1. corundum-type divanadium trioxide [No. 167], uniaxial strain ∥ [0001]: +1.5%: GGA-PBE volume per atom 10.2 Å3/atom; vs observed: unstrained V2O3 (R-3c): volume = 9.86 Å³/atom (diffraction)
2. HfZr2NbN4 [R3m], +0.75% uniaxial strain along [0001]: GGA-PBEsol volume per atom 11.4 Å3/atom
3. barium boride [No. 221], ε_biax = -3.6% in the (110) plane: GGA-PBE volume per atom 10.5 Å3/atom; vs observed: unstrained BaB6 (Pm-3m): volume = 11.11 Å³/atom (diffraction)
4. Sc3In2Al3N8 [No. 8], ordering with Cm symmetry, 50% of pairs unlike: GGA-PBEsol volume per atom 10.6 Å3/atom
5. Ba2BiNbO6 [P4/mmm], at 12 GPa: LDA volume per atom 14.4 Å3/atom
6. Ru2CoAg [Pmmm]: MACE-MPA-0 (machine-learned potential) volume per atom 14.2 Å3/atom
7. LuNi2 Laves phase [Fd-3m], +0.8% uniaxial strain along [001]: GGA-PBE volume per atom 14.8 Å3/atom; vs observed: unstrained LuNi2 (Fd-3m): volume = 14.69 Å³/atom (diffraction)
8. GeBiSbTe4 [P2]: LDA volume per atom 31.9 Å3/atom
9. HfZrN2O [No. 8], ε_biax = +4.5% in the (010) plane: GGA-PBEsol volume per atom 12.5 Å3/atom
10. TaNbCN [No. 25], uniaxial strain ∥ [010]: +1%: GGA-PBE volume per atom 11.3 Å3/atom
11. tetragonal zirconium trialuminide, external pressure of 2.5 GPa: r²SCAN volume per atom 16.8 Å3/atom; vs observed: ZrAl3 (I4/mmm) at ambient pressure: volume = 17.28 Å³/atom (diffraction)
12. ScVBr6 [No. 162]: rVV10 volume per atom 29.5 Å3/atom
13. diamond cubic Si [Fd-3m]: GFN1-xTB (tight binding) volume per atom 22.0 Å3/atom; vs observed: volume = 20.02 Å³/atom (diffraction)
14. LaAl6 [Pm-3m]: PET-MAD-S 1.6 (machine-learned potential) volume per atom 31.6 Å3/atom
15. ZrMoS8 [P422]: SevenNet-l3i5 (machine-learned potential) volume per atom 19.7 Å3/atom
16. PbGe3Se4 [No. 6]: optB88-vdW volume per atom 27.0 Å3/atom